## cubic PtPd$_{6}$Cu in Fm-3m
SevenNet-l3i5 (machine-learned potential) results
lowest q = 0 optical phonon frequency ν$_{opt}$ (minus sign if imaginary): 74.08 cm^-1

## orthorhombic Ta$_{3}$Sn in Cmcm
r2SCAN+SOC results
average volume per atom: 18.7 Å3/atom
observed: Ta3Sn (Pm-3n): volume = 18.36 Å³/atom (diffraction)

## rhombohedral YMg$_{2}$SbO$_{6}$ in R3
SevenNet-0 (machine-learned potential) results
lowest q = 0 optical phonon frequency ν$_{opt}$ (minus sign if imaginary): 165.9 cm^-1

## triclinic Cs$_{2}$Zn$_{3}$Zr$_{2}$S$_{8}$ in P-1
DFT-PBEsol results
remark: doubtful
conduction-band effective mass: 1.26 m0

## rhombohedral PbHfO$_{3}$ in R3c
vdW-DF-C09 results
average volume per atom: 13.9 Å3/atom
observed: PbHfO3 (Pbam): volume = 14.10 Å³/atom (100 K, diffraction)

## MnFeNiGa in F-43m, at 5 GPa
SCAN results
average volume per atom: 11.3 Å3/atom

## monoclinic ScInW$_{2}$N$_{6}$ in Pm
DFT (r2SCAN) results
remark: without LO-TO splitting
highest-frequency Γ mode without LO–TO splitting: 977 cm^-1

## trigonal Ca$_{2}$GdO$_{3}$ in P-3m1
DFT (r2SCAN) results
remark: not the ground state
elastic stiffness coefficient c$_{13}$: 80.57 GPa
elastic stiffness coefficient c$_{33}$: 229.4 GPa
elastic stiffness coefficient c$_{44}$: 92.49 GPa
maximum local spin moment: 7.028 Bohr magnetons
Voigt-Reuss-Hill Poisson ratio ν$_{VRH}$: 0.234
longitudinal acoustic velocity (polycrystalline average): 6.502 km s⁻¹

## paramontroseite VO$_{2}$ in Pnma, under +1.8% shear between [001] and [100]
DFT (r2SCAN) results
lowest q = 0 optical phonon frequency ν$_{opt}$ (minus sign if imaginary): 18.07 cm^-1

## tetragonal CaCu$_{2}$SiS$_{4}$ in I-42m
DFT (r2SCAN) results
calculated direct band gap: 2.302 eV

## trigonal In$_{3}$AlP$_{2}$Sb$_{2}$ in P3m1
DFT (r2SCAN) results
average volume per atom: 28.9 Å3/atom

## tetragonal VCuGa$_{2}$ in P4/mmm
hybrid DFT (HSE06) results
lowest q = 0 optical phonon frequency ν$_{opt}$ (minus sign if imaginary): 150.5 cm^-1

## orthorhombic Si$_{2}$CN$_{4}$ in Aea2, uniaxial strain ε = -1.2% along [100]
PET-MAD-S 1.6 (machine-learned potential) results
lowest q = 0 optical phonon frequency ν$_{opt}$ (minus sign if imaginary): 105.8 cm^-1

## orthorhombic MnCo in Pmma, biaxial ε$_{∥}$ = +1%, (001) plane
DFT (r2SCAN) results
lattice parameter a: 3.930 angstrom
unit-cell edge length b: 2.437 angstrom
lattice constant c: 4.262 angstrom
theoretical density: 9.267 g/cm^3
mean nearest-neighbour (NN) spacing: 2.406 angstrom
shortest Co–neighbor distance in the first coordination shell: 2.408 angstrom

## tetragonal Cu$_{3}$Si in I4/mmm
WC results
average volume per atom: 11.5 Å3/atom

## trigonal NbTaSi$_{2}$C$_{4}$ in P3m1
DFT-PBEsol results
average volume per atom: 12.2 Å3/atom

## wurtzite BeO in P63mc, at 2 GPa
PET-OMat-S+D3(BJ) (machine-learned potential) results
average volume per atom: 6.8 Å3/atom
observed: BeO (P63mc) at ambient pressure: volume = 6.90 Å³/atom (diffraction)

## monoclinic Sr$_{2}$Au$_{4}$ZnAgAl$_{4}$ in C2/m, under 2 GPa pressure
DFT (r2SCAN) results
average volume per atom: 20.4 Å3/atom

## monoclinic Lu$_{2}$BiAsO$_{8}$ in C2, +2.4% equibiaxial strain in (001), other strain components zero
DFT (r2SCAN) results
calculated E$_{gap}$: 1.70 eV

## rhombohedral MgAgCl$_{3}$ in R-3
DFT (LDA) results
elastic stiffness coefficient c$_{33}$: 55.62 GPa
elastic stiffness coefficient c$_{44}$: 5.21 GPa
Voigt-Reuss-Hill Poisson ratio ν$_{VRH}$: 0.413
longitudinal acoustic velocity (polycrystalline average): 4.080 km s⁻¹
v$_{t}$ (polycrystal): 1.571 km s⁻¹
Debye temperature (elastic): 193.8 K

## monoclinic InGaY$_{4}$N$_{6}$ in Cm
vdW-DF3-opt2 results
average volume per atom: 15.8 Å3/atom

## chalcopyrite CuAlTe$_{2}$, biaxial ε$_{∥}$ = -0.8%, (001) plane
PET-OMat-S (machine-learned potential) results
E$_{strain}$: 0.702 meV atom⁻¹
mean in-plane normal stress in the tension-positive convention: -0.486 GPa

## TiRu2P2 in I4/mmm
DFT (LDA) results
DOS near E$_{F}$ (about ±0.2 eV): 0.520 states/eV per atom

## AgCuF6 in R-3, -1.2% biaxial strain in the (11-20) plane
DFT (r2SCAN) results
remark: without LO-TO splitting
highest-frequency Γ mode without LO–TO splitting: 526 cm^-1

## monoclinic KCd$_{2}$InTe$_{3}$Se in Cm
r2SCAN+D3(BJ)-ATM results
hole effective mass (harmonic mean over directions): 0.358 m0

## tetragonal CsNaLiF$_{3}$ in I4mm
HSE06+BSE results
ground-state direct-exciton binding energy: 1.681 eV
energy of the first bright exciton: 6.900 eV
refractive index at 589 nm including excitonic effects: 1.582

## monoclinic MgZnPb$_{2}$Br$_{8}$ in C2/m, uniaxial strain ε = -4.5% along [010]
optB88-vdW results
average volume per atom: 29.3 Å3/atom

## SrZnCdF6 in P312
DFT (r2SCAN) results
lattice parameter a: 5.562 angstrom
lattice constant c: 5.157 angstrom
theoretical density: 4.560 g/cm^3
mean nearest-neighbour (NN) spacing: 2.104 angstrom
shortest F–neighbor distance in the first coordination shell: 2.038 angstrom
longest F–neighbour distance in the first coordination sphere: 2.442 angstrom

## trigonal HfZrMoTe$_{6}$ in P3m1
PBEsol+DMFT results
largest lasting magnetic moment of any d shell in the paramagnetic regime: 0.725 Bohr magnetons
instantaneous d-shell moment (maximum over sites): 2.032 Bohr magnetons
m*/m$_{band}$: 1.297

## AuCuIn2O4 in P-6m2, at 4 GPa
hybrid DFT (HSE06) results
lowest q = 0 optical phonon frequency ν$_{opt}$ (minus sign if imaginary): 33.53 cm^-1

## tetragonal Y$_{2}$NBi in P4/nmm, biaxial ε$_{∥}$ = +1%, (110) plane
r2SCAN+SOC results
average volume per atom: 23.8 Å3/atom

## orthorhombic Ti$_{4}$NiAg in Cmmm
SevenNet-0 (machine-learned potential) results
heat of formation: -0.15 eV per atom